Simulation summary

## tetragonal NiTi$_{4}$O$_{10}$ (space group #88)
r2SCAN results
compression modulus: 187 GPa

## hexagonal Zr$_{4}$C$_{2}$PCl$_{2}$ (space group #194)
PBEsol results
mean atomic volume: 17 Å³ per atom

## orthorhombic Cu$_{5}$Au$_{3}$Te (space group #63)
r2SCAN results
compression modulus: 58 GPa

## alpha-V2O5 (space group Pmmn)
HSE06 results
theoretical E$_{g}$^dir: 3.68 eV
observed: smallest direct gap 2.3 eV (powder, diffuse reflectance)

## K2NiF4-type Ca$_{2}$SiO$_{4}$ (space group #139)
r2SCAN results
self-trapping energy E$_{ST}$ of a hole: 0.42 eV
ε$_{STH}$ − ε$_{VBM}$: 1.45 eV

## TiNF (space group Pmmn)
DD-RSH-CAM results
theoretical energy by which the lowest direct gap exceeds the band gap with the DD-RSH-CAM functional: 0.00 eV

## tetragonal KNaAl$_{2}$Te$_{2}$S$_{2}$ (space group #90)
G₀W₀@r2SCAN results
theoretical E$_{g}$ (G0W0): 3.77 eV

## (21$\bar{3}$0) hexagonal MgPt$_{2}$Si surface (space group #194)
r2SCAN results
specific surface energy: 1.4 J/m2

## Ba2CdHfO5 (space group Ima2), ion: Cu, by: interstitial, directions: 1
r2SCAN (on a learned potential's structures, which DFT didn't relax again where its forces were small, with any size correction from that potential's own relaxations) results
remark: here with no correction for the supercell's size
E$_{m}$ (Cu_i, lowest-barrier path): 1.00 eV

## monoclinic Zn$_{2}$(NH$_{2}$)F$_{3}$ (space group #11)
r2SCAN results
compression modulus: 56 GPa

## (01$\bar{1}$8) rhombohedral MgO surface (space group #166)
r2SCAN results
specific surface energy: 1.9 J/m2
observed: MgO (Fm-3m): mean surface energy 1.2 J/m² (approximate experimental value)

## orthorhombic Ge$_{11}$As$_{9}$ (space group #58)
r2SCAN results
total magnetic moment per atom: 0.0 μ_B/atom

## trigonal Mg$_{3}$Be$_{6}$Ga$_{8}$Al$_{2}$N$_{16}$ (space group #164)
r2SCAN results
shear modulus: 114 GPa
Young's modulus: 282 GPa

## rhombohedral Hf$_{3}$N$_{4}$ (space group #166)
r2SCAN results
mean atomic volume: 14 Å³ per atom
observed: Hf3N4 (I-43d): volume 10.75 Å³/atom (diffraction)

## orthorhombic HfZr$_{2}$TaC$_{2}$N$_{2}$ (space group #65), hydrogen interstitial defect (H$_\text{i}$)
r2SCAN results
remark: in a cell of 16 atoms
E$_{bind}$ (single H interstitial): -1.68 eV
lattice volume expansion due to a single hydrogen interstitial: 3.0 Å^3

## calciolangbeinite (K$_{2}$Ca$_{2}$(SO$_{4}$)$_{3}$) (space group #19), (001) facet
r2SCAN results
ionisation energy: 6.9 eV

## RhSbSe (space group P213), (100) surface, slab: large
the study of adsorption in HSE06 (starting from r2SCAN+rVV10's structures) results
CO adsorption energy (HSE06): -1.65 eV

## orthorhombic GeS (space group #31)
HSE06 results
theoretical E$_{g}$^dir: 1.21 eV
theoretical band-gap energy (incl. SOC): 1.20 eV
observed: GeS (Pnma): smallest direct gap 1.7 eV (single crystal, 20 K, photoreflectance); GeS (orthorhombic, Pnma): band gap 1.65 eV (direct)

## orthorhombic CsAsO$_{3}$ (space group #57)
r2SCAN+rVV10 results
compression modulus: 31 GPa

## orthorhombic MgZnS$_{2}$ (space group #33), neutral zinc vacancy (VZn)
r2SCAN results
ΔM$_{tot}$ per vacancy: 2 μ_B

## Sc4Hf3S12 (space group C2/m)
evGW0 results
theoretical band-gap energy: 2.7 eV

## trigonal HgCd$_{2}$ (space group #164)
r2SCAN+rVV10 results
enthalpy of formation: 0.0 eV per atom

## monoclinic Bi$_{2}$Ge$_{3}$Te$_{6}$ (space group #12)
r2SCAN+D4 results
enthalpy of formation: -0.1 eV per atom
observed: Bi2Ge3Te6 (R-3m): formation enthalpy -0.2515 eV/atom (powder, 298 K, EMF of concentration cells)

## hexagonal perovskite barium nickelate
r2SCAN+U results
compression modulus: 99 GPa

## CsTa14Si14N35 (space group P-6)
r2SCAN results
compression modulus: 84 GPa

## orthorhombic AcHfPS$_{2}$ (space group #62)
rev-vdW-DF2 results
mean atomic volume: 24 Å³ per atom

## tetragonal Sc$_{2}$Os (space group #139), compare: mixture
RPBE against the same mixture relaxed again results
RPBE energy relative to the mixture of competing phases: -20 meV/atom

## domeykite (Cu$_{3}$As), (100) facet
r2SCAN results
workfunction: 4.8 eV

## triclinic Zn$_{16}$GaGe$_{8}$Si$_{8}$As$_{31}$ (space group #1)
r2SCANh results
theoretical band-gap energy: 0.5 eV

## Cs2Y10Ta2O21 (space group P21/m)
r2SCAN+rVV10 results
compression modulus: 115 GPa

## orthorhombic Cr$_{2}$Zr$_{2}$GeO$_{12}$ (space group #60)
r2SCAN results
density: 3.20 g/cm³
formation energy with respect to competing phases: 35 meV/atom
E$_{coh}$: 5.74 eV per atom

## tetragonal MgZn$_{3}$Te$_{4}$ (space group #121)
r2SCAN results
compression modulus: 46 GPa